cubic GeV<sub>2</sub>O<sub>7</sub> (space group No. 205)
functional: HSE
formation energy: -2.2 eV/atom

triclinic Ga<sub>2</sub>Si<sub>4</sub>O<sub>11</sub> (space group No. 1)
functional: r2SCAN+rVV10
formation energy: -2.7 eV/atom

monoclinic La<sub>7</sub>Rh<sub>5</sub> (space group No. 8)
functional: r²SCAN
formation energy: -0.7 eV/atom

Ta6W3Re (space group P21/m)
functional: r²SCAN
formation energy: -0.2 eV/atom

Hf3ZrN2 (space group Pm)
functional: r²SCAN
formation energy: -1.4 eV/atom

LuSnSbO6 (space group P21/c)
functional: HSE
formation energy: -2.1 eV/atom

Fe3Ni12Rh (space group P4/mmm)
functional: r²SCAN
formation energy: -0.1 eV/atom

tetragonal In<sub>2</sub>SbTe (space group No. 123)
functional: r2SCAN+rVV10
formation energy: -0.3 eV/atom

LaCdO (space group P4/nmm)
functional: r²SCAN
formation energy: -2.1 eV/atom

KNbO3 (space group Pm-3m)
functional: B3LYP
formation energy: -2.8 eV/atom
experimental value: KNbO3 (orthorhombic perovskite, Amm2): formation enthalpy = -1336 kJ/mol (powder, 298 K, oxide melt solution calorimetry with thermochemical cycle)

cubic Sr<sub>3</sub>Ta<sub>4</sub>O<sub>12</sub> (space group No. 204)
functional: r²SCAN
formation energy: -3.2 eV/atom

Ba4Cu2O7 (space group C2/m)
functional: r2SCAN+U
formation energy: -2.0 eV/atom

orthorhombic La<sub>3</sub>Ni<sub>2</sub>Ge<sub>2</sub> (space group No. 71)
functional: r²SCAN
formation energy: -0.7 eV/atom

B2 NiSi (space group Pm-3m)
functional: r²SCAN
formation energy: -0.2 eV/atom
experimental value: NiSi (Pnma): formation enthalpy = -85.3 kJ/mol (298 K)

tetragonal distrontium stannate (Sr<sub>2</sub>SnO<sub>4</sub>) (space group No. 138)
functional: r²SCAN
formation energy: -2.6 eV/atom

tetragonal YBiO<sub>4</sub> (space group No. 125)
functional: r²SCAN
formation energy: -2.2 eV/atom

shandite-type Pd<sub>3</sub>Pb<sub>2</sub>S<sub>2</sub>
functional: r2SCAN+rVV10
formation energy: -0.5 eV/atom

hexagonal Zr<sub>2</sub>InN (space group No. 194)
functional: r²SCAN
formation energy: -1.2 eV/atom

monoclinic ZnTiNb<sub>2</sub>O<sub>8</sub> (space group No. 15)
functional: r²SCAN
formation energy: -2.8 eV/atom

triclinic Tl<sub>5</sub>Sb<sub>10</sub>As<sub>3</sub>S<sub>22</sub> (space group No. 1)
functional: r2SCAN+rVV10
formation energy: -0.3 eV/atom

orthorhombic V<sub>5</sub>InC<sub>2</sub> (space group No. 71)
functional: r²SCAN
formation energy: -0.3 eV/atom

orthorhombic Sc<sub>2</sub>BeSi<sub>3</sub> (space group No. 69)
functional: r²SCAN
formation energy: -0.6 eV/atom

monoclinic LaMoO<sub>4</sub> (space group No. 15)
functional: r2SCAN+rVV10
formation energy: -2.9 eV/atom

monoclinic Hg<sub>2</sub>CdTe<sub>3</sub> (space group No. 9)
functional: HSE06+D3
formation energy: -0.3 eV/atom

tetragonal LiAgAl<sub>2</sub>Se<sub>4</sub> (space group No. 82)
functional: r²SCAN
formation energy: -1.0 eV/atom

LuScN2 (space group R-3m)
functional: HSE
formation energy: -1.9 eV/atom

chalcopyrite CuAlSe2 (space group I-42d)
functional: HSE06+D3
formation energy: -0.8 eV/atom

NiV2O6 (space group P42/mnm)
functional: r2SCAN+U
formation energy: -2.0 eV/atom

L12 Fe3Al (space group Pm-3m)
functional: r²SCAN
formation energy: -0.2 eV/atom
experimental value: Fe3Al (Fm-3m): formation enthalpy = -78 kJ/mol, or -0.202 eV/atom (assessed experimental data)

cubic Gd<sub>3</sub>Sb<sub>5</sub>O<sub>12</sub> (space group No. 217)
functional: r²SCAN
formation energy: -2.4 eV/atom

orthorhombic Na<sub>2</sub>SnS<sub>2</sub> (space group No. 62)
functional: r2SCAN+rVV10
formation energy: -1.0 eV/atom

orthorhombic Na<sub>2</sub>CuP (space group No. 63)
functional: r²SCAN
formation energy: -0.5 eV/atom